formula; symmetry; case; experimental value; theory; remark; result
Fe5CoNi4; P2/m; -0.5% biaxial strain in the (001) plane; -; DFT-PBEsol; -; "longest Ni–neighbour distance in the first coordination sphere 2.488 angstrom; strain along the (001) plane normal 0.270 %"
tetragonal lutetium tantalate; P4̄m2, #115; at 4.5 GPa; LuTaO4 (phase not stated) at ambient pressure: density = 9.75 g/cm³; DFT-PBEsol; -; "a-axis length 3.508 angstrom; lattice constant c 5.171 angstrom; D_calc 10.96 g cm⁻³; mean nearest-neighbour distance 2.065 angstrom; average Lu-site bond length (8 nearest neighbors) 2.247 angstrom"
face-centered cubic iridium; -; -; C44 = 270 GPa (0 K); DFT-PBE; -; elastic stiffness coefficient c44 263.7 GPa
orthorhombic W₂Co₂CuAl₃; Pmmm, #47; -; -; vdW-DF-cx; -; D(E) averaged from about 0.2 eV below to about 0.2 eV above EF 0.775 states/eV per atom
tetragonal AgSrN; P4₂/mmc, #131; -; -; PET-MAD-S 1.6 (machine-learned potential); -; "elastic stiffness coefficient c44 28.32 GPa; Poisson's ratio (Voigt–Reuss–Hill average) 0.280; polycrystalline longitudinal sound velocity 4.609 km s⁻¹; polycrystalline shear wave velocity 2.549 km s⁻¹; Debye temperature from elastic wave velocities 312.9 K"
W3Mo; P2/m; -; -; DFT-r2SCAN; -; D(E) averaged from about 0.2 eV below to about 0.2 eV above EF 0.429 states/eV per atom
tetragonal KLaHf₂Se₆; P4/mmm, #123; -; -; DFT-PBE; -; theoretical direct gap Eg,dir 0.695 eV
orthorhombic TaTi₃Si₂Ge₂; Pmmm, #47; -; -; DFT-r2SCAN; -; longest Ta–neighbour distance in the first coordination sphere 2.951 angstrom
Mn2STe; Pm; -; -; DFT-PBE; -; net magnetic moment μ 0.00 μB/atom
rhombohedral LiSbOS; R3m, #160; -; -; DFT-PBEsol; -; "a-axis length 3.585 angstrom; lattice constant c 17.03 angstrom; D_calc 4.647 g cm⁻³; mean nearest-neighbour distance 2.421 angstrom"
B1 zirconium mononitride; -; -; shear modulus = 159 GPa (NaCl type), Young's modulus = 510 GPa (fcc), C11 = 471 GPa (rock salt), C12 = 88 GPa (295 K, neutron scattering); DFT-r2SCAN; -; "D(E) averaged from about 0.2 eV below to about 0.2 eV above EF 0.327 states/eV per atom; mean Fermi speed 10.38 10⁵ m/s; shear modulus (VRH average) 156.3 GPa; isotropic Young's modulus in the Voigt–Reuss–Hill (VRH) scheme 391.6 GPa; elastic stiffness coefficient c11 558.1 GPa; elastic stiffness coefficient c12 117.0 GPa"
rhombohedral ordered In₀.₅Al₀.₅Sb₀.₅As₀.₅; R3m, #160; -; -; revPBE; -; electronic DOS g(EF) 0.026 states/eV per atom
Ta3AlC2; P63/mmc; +1% uniaxial strain along [0001]; -; DFT-PBEsol; -; "D(E) averaged from about 0.4 eV below to about 0.4 eV above EF 0.191 states/eV per atom; strain energy 1.129 meV per atom; longitudinal stress in uniaxial tension (+) or compression (−) 3.236 GPa"
GST124; -; 2D sheet, uniaxially strained in-plane by -0.5%, normal to a shortest lattice vector; -; HSE06@PBE; -; theoretical energy gap 0.66 eV
orthorhombic Pd₅CuSn₂; Pmm2, #25; -; -; DFT-r2SCAN; doubtful: it includes the strain energy of another functional's geometry; enthalpy of formation -0.44 eV per atom
orthorhombic Sc₄Fe₄Ge₇; Fmmm, #69; -; -; DFT-PBE; -; cell volume per atom 15.6 Å^3/atom
hexagonal MoSeTe; P6̄m2, #187; shear strain of +1.5% between the [112̄0] and [0001] directions; -; LDA+SOC; -; theoretical direct gap Eg,dir 0.351 eV
trigonal titania; P3₂21, #154; -; TiO2 (anatase, I41/amd): smallest direct gap = 3.5 eV; DFT-r2SCAN; -; theoretical direct gap Eg,dir 3.854 eV
orthorhombic Ga₂B₄N₃P₃; Amm2, #38; -; -; PBE+D3(BJ); -; cell volume per atom 14.1 Å^3/atom
rhombohedral ordered Si₀.₅Ge₀.₅; R3m, #160; (0001)-plane biaxial strain: +2.4%, cell clamped out of plane; -; DFT-PBEsol; -; "mean nearest-neighbour distance 2.420 angstrom; min. Ge–1NN distance 2.425 angstrom; longest Ge–neighbour distance in the first coordination sphere 2.487 angstrom"
monoclinic Y₃Al₄N₇; C2/m, #12; -; -; DFT-PBEsol; -; theoretical direct gap Eg,dir 1.756 eV
orthorhombic titanium orthosilicate; Cmmm, #65; -; -; LAK; -; enthalpy of formation -3.06 eV per atom
orthorhombic Ta₃VO₈; Immm, #71; at 20 GPa; -; DFT-PBEsol; -; net magnetic moment μ 0.22 μB/atom
orthorhombic GeSi₂O₆; C222, #21; (001)-plane biaxial strain: +3%, cell clamped out of plane; -; DFT-PBEsol; doubtful: the differences between the cells may be largely numerical noise or rounding; conduction-band effective mass 0.52 m_0
tetragonal ordered Cd₀.₅Zn₀.₅O; P4̄m2, #115; shear strain of +1.5% between the [110] and [001] directions; -; PET-OMAD-S (machine-learned potential); -; "strain energy 0.379 meV per atom; σ_shear 0.584 GPa"
monoclinic hafnium dioxide; P2₁/c, #14; uniaxial strain ε = +1.6% along [010]; unstrained HfO2 (monoclinic, P21/c): smallest direct gap = 5.61 eV (powder, 300 K, diffuse reflectance); HSE06+D3(BJ); -; theoretical direct gap Eg,dir 5.733 eV
hexagonal Ti₄AlC₂As; P6̄m2, #187; -; -; DFT-PBEsol; -; cell volume per atom 13.3 Å^3/atom
rhombohedral Ti₃MoCo₈; R3m, #160; -; -; DFT-PBE; doubtful: it includes the strain energy of another functional's geometry; enthalpy of formation -0.19 eV per atom
NaFeAs; P4/nmm; -3% biaxial strain in the (001) plane; -; DFT-PBE; -; strain along the (001) plane normal 3.071 %
trigonal ordered Ge₀.₅Si₄.₅C; P3m1, #156; -; -; GFN1-xTB (tight binding); -; cell volume per atom 18.7 Å^3/atom
ScAu2; I4/mmm; -; -; DFT-PBEsol; -; "D(E) averaged from about 0.2 eV below to about 0.2 eV above EF 0.352 states/eV per atom; mean Fermi speed 5.759 10⁵ m/s; direction-averaged Drude plasma frequency 4.581 eV; bare in-plane plasma frequency ωp,ab 4.778 eV; ħω_p,c 4.158 eV; bulk resistivity × MFP, directional mean 15.83 10⁻¹⁶ Ω m²"
orthorhombic LaOH; Fddd, #70; at 6 GPa; -; optB88-vdW; -; conduction-band effective mass 0.54 m_0